Hf6IrSb2 (space group P31m), neutral Hf monovacancy (VHf) (14-fold site), 27-atom host supercell, chemical potentials taken from the elemental phases by r2SCAN -> formation enthalpy 2.79 eV
CaAg2In (space group P63/mmc), (10-10) surface, 4.1 Å film by HSE06 -> computed VBM–CBM gap 0.00 eV
LaY2Ga6 (space group P-31m), Sn incorporated on the Ga sublattice (SnGa), 1/18 substitution by PBEsol -> average DOS within approximately ±0.4 eV of the Fermi level 0.441 states/eV per atom
Ag4CuNiAl2Te8 (space group C2) by PBEsol -> mean bond length at the Cu site for 4-fold coordination 2.518 angstrom, mean bond length at the Ni site for 4-fold coordination 2.448 angstrom
Zr2PdAl (space group P4/mmm), Ta incorporated on the Zr sublattice (TaZr), 1/16 substitution by v2-sregTM -> average DOS within approximately ±0.4 eV of the Fermi level 0.743 states/eV per atom
MgZr2Au3, (101) film, about 12 Å thick ({301} on the underlying tetragonal axes), with Hg for the outermost Au by PBEsol -> average DOS within approximately ±0.2 eV of the Fermi level 0.823 states/eV per atom
(10-10)-oriented Mg3VRh4 surface (space group R-3m), 5.0 Å slab by PBEsol -> work function φ 3.98 eV
Mg3MnO4 (space group Cmmm), neutral Mg vacancy (site 2 of 2), 32-atom cell by r2SCAN -> cell spin magnetic moment 0.000 μB, largest single-site spin moment (m_max) 4.258 μB
CsRbCu2F6 (space group I422) by MS2 (remark: doubtful: it includes the strain energy of another functional's geometry) -> energy relative to the composition-weighted average of CsCuF3 and RbCuF3 in their I4/mcm forms 7.000 meV per atom
Hf5Ti2C7 (space group P-1), neutral C interstitial (C_i), periodic cell with 42 atoms by HSEsol -> average DOS within approximately ±0.4 eV of the Fermi level 0.118 states/eV per atom
In3GaTeSe2S (space group P2/m) by PET-MAD-S 1.6+D3(BJ) (machine-learned potential) -> bulk modulus B 30 GPa
Sc2VPt9 (space group P4/mmm), neutral Pt monovacancy (v_Pt) (site 2 of 4), 24-atom host supercell, chemical potentials taken from the elemental phases by PBEsol -> formation enthalpy 1.93 eV
MgScGaSe4 (space group P222) by SevenNet-0 (machine-learned potential) -> atomic volume 28.1 Å³/atom
wurtzstannite copper zinc silicon selenide, In incorporated on the Si sublattice (InSi), 1/4 substitution by r2SCAN -> length of lattice vector a 7.780 angstrom, unit-cell parameter b 6.832 angstrom, lattice constant c 6.505 angstrom, mean dopant-site bond length (CN = 4) 2.571 angstrom, change in average atomic volume 2.291 %
Hf2Ni2Sn (space group P42/mnm) by HISS -> computed VBM–CBM gap 0.00 eV
lead iodide (PbI2) (space group P3m1), 2D form, 4-layer stack by rVV10 -> cleavage energy 0.27 J m-2
(0 1 0)-oriented PdNiGeSi surface (space group Pmc21), 11.8 Å slab by PBEsol -> average DOS within approximately ±0.2 eV of the Fermi level 0.472 states/eV per atom
MgZr2N (space group R3m), (11-20) surface, 9.8 Å film by LDA (remark: doubtful: it includes the strain energy of another functional's geometry) -> specific surface energy 1.79 J m-2
LiFeHfTiO6 (space group R3) by r2SCAN -> total magnetic moment per atom 0.50 Bohr magnetons per atom
HfZrVN3 (space group Imm2) by r2SCAN -> total magnetic moment per atom 0.37 Bohr magnetons per atom
(1 1 1)-oriented Ni2As surface (space group Fm-3m), 12.5 Å slab by MACE-MPA-0 (machine-learned potential) -> specific surface energy 0.90 J m-2
InGaN2 (space group Amm2), Zn substituting for In (site 2 of 3), 1 in 8 by HSE06 -> computed largest spacing between adjacent energy levels near the Fermi level 1.294 eV, computed electronic gap between occupied and empty levels 0.000 eV [experiment: In0.5Ga0.5N (alloy, wurtzite, P63mc): band gap = 1.75 eV (film, 295 K, optical absorption)]
YRhPt (space group Imma), neutral Pt-on-Y antisite, 36-atom cell, from the pure elements by PET-OMat-S (machine-learned potential) -> formation enthalpy 1.56 eV
NbNi7 (space group P-6m2), neutral Ni vacancy (site 1 of 3), 24-atom cell, Nb-rich by PBEsol -> formation enthalpy 1.77 eV